When chalcopyrite ZnSiAs2 (I-42d) (-2.4% (110) biaxial strain) is calculated with HSE06, the computed band gap is 1.50 eV. As measured, unstrained ZnSiAs2 (chalcopyrite, I-42d) has a band gap of 1.74 eV (298 K, pseudodirect).
We ran GW (G0W0@r2SCAN) on As3 In7 P3 Sb1 (Imm2) (under +3.38% shear between [100] and [001]) and found that its computed band gap is 0.35 eV.
When In2 Te1 (P63/mmc) is calculated with PBEsol, the computed band gap is 0.00 eV.
We ran PBEsol+DMFT on C1 Mn1 N2 (P-6m2) and found that its computed band gap is 2.67 eV. Experimentally, C1 Mn1 N2 (R-3m) has a band gap of 3.4 eV (powder, 295 K, N K-edge X-ray emission and absorption).
When Ge6Se5Te (C2/m) is calculated with HSE06, the computed band gap is 0.26 eV.
When Fe1 Pt3 (R-3m) (using the MoPt3 cell parameters) is calculated with r²SCAN, the computed band gap is 0.00 eV.
We ran HSE06 on Cu2 Ga2 S3 Te1 (C2) and found that its computed band gap is 1.84 eV.
We ran HSE06 on CmS2 (P21/m) ([001] axis strained uniaxially by +1.6%) and found that its computed band gap is 0.00 eV.
We ran HSE06 on Fr1 K1 Na1 P1 (P-3m1) and found that its computed band gap is 0.38 eV.
We ran PBEsol on Be2 Hg1 Se5 Zn2 (R3m) ([11-20] axis strained uniaxially by -0.75%) and found that its computed band gap is 0.57 eV.
When As1 In6 P4 Sb1 (P3m1) (-1% (0001) biaxial strain) is calculated with r²SCAN, the computed band gap is 0.00 eV.
When F5 Ga2 Pd1 (P4/mmm) is calculated with vdW-DF-cx, the computed band gap is 0.00 eV.
We ran HSE06 on Hf1 S2 (R-3m) and found that its computed band gap is 1.80 eV. In the lab, Hf1 S2 (P-3m1) shows a band gap of 1.96 eV (indirect).
When Nb3Co (P4/mmm) is calculated with r²SCAN, the computed band gap is 0.00 eV.
When Cu3 Ta2 Ti2 (P3m1) is calculated with HSE06, the computed band gap is 0.00 eV.
We ran AM05 on Se2 Sr2 Te1 (I4/mmm) (under an applied pressure of 3 GPa) and found that its computed band gap is 0.80 eV.
We ran r²SCAN on C2 Mo3 (Cmcm) (using the Fe3C2 cell parameters) and found that its computed band gap is 0.00 eV. In experiments on unstrained C2 Mo3 (complex hexagonal, P63/mmc), the band gap is 0 eV (a metal, no gap).
We ran PBEsol+DMFT on Co2 Ni3 Pt3 (Cm) and found that its computed band gap is 0.00 eV.
When F5 Ga1 Zn1 (Immm) (uniaxial ε_[100] = +3%, ε⊥ = 0) is calculated with r²SCAN, the computed band gap is 4.68 eV.
When K2NiF4-type Ba2ZrO4 is calculated with HSE06, the computed band gap is 4.63 eV.
We ran PBEsol on Ge1 O4 Sc2 (R-3m) (under an applied pressure of 3 GPa) and found that its computed band gap is 2.04 eV.
When B1 Co1 (P-6m2) (using the RuB cell parameters) is calculated with PBEsol, the computed band gap is 0.00 eV. Experimentally, unstrained B1 Co1 (Pnma) has a band gap of 0 eV (a metal, no gap).
We ran LDA on YScO3 (Pnma) (-2% uniaxial strain along [001]) and found that its computed band gap is 4.49 eV. When YScO3 (amorphous) is measured, the band gap is 6.0 eV (film).
We ran PBEsol on Ag1 Cu1 Ir4 (Amm2) ([010] axis strained uniaxially by -2.4%) and found that its computed band gap is 0.00 eV.